First-principles data

At the HISS level, Mg3YCu3 (0001) [#176] (6.5 Å film) shows a calculated band gap Eg of 0.00 eV.

At the vdW-DF2 level, a (101) film of Ti3Ir2Pt (about 11 Å thick ({301} on the underlying tetragonal axes)) shows a calculated band gap Eg of 0.00 eV.

According to LDA, Al2BP3 [#44] has a calculated band gap Eg of 0.77 eV.

According to r2SCAN, chalcopyrite ZnGeSb2 [#122] has a calculated band gap Eg of 0.15 eV.

At the HSE03 level, Hf3Se2 [I4/mmm] shows a calculated band gap Eg of 0.00 eV.

At the HSE06 level, YGa4 (100) [#74] (4.4 Å film) shows a calculated band gap Eg of 0.00 eV.

According to SOGGA11-X, Ga2GeS [#122] has a calculated band gap Eg of 2.92 eV.

At the HSE06 level, Mn2IrRh2PtGa2 [#115] shows a calculated band gap Eg of 0.00 eV.

According to r2SCAN+SOC, ordered PbS0.5Se0.5 (110) [#129] (12.3 Å film) has a calculated band gap Eg of 1.10 eV. As measured, bulk PbS0.5Se0.5 (alloy, Fm-3m) has a band gap of 0.33 eV (300 K).

At the HSE06 level, a (100) slab of MoCo2Pt (about 7 Å thick, with Rh for the outermost Co) shows a calculated band gap Eg of 0.00 eV.

At the HSE12s level, FeCo3Ni2 [#12] shows a calculated band gap Eg of 0.00 eV.

At the PBEsol+D3(BJ) level, MgAu4Zn2Al (10-10) [#166] (3.9 Å film) shows a calculated band gap Eg of 0.00 eV.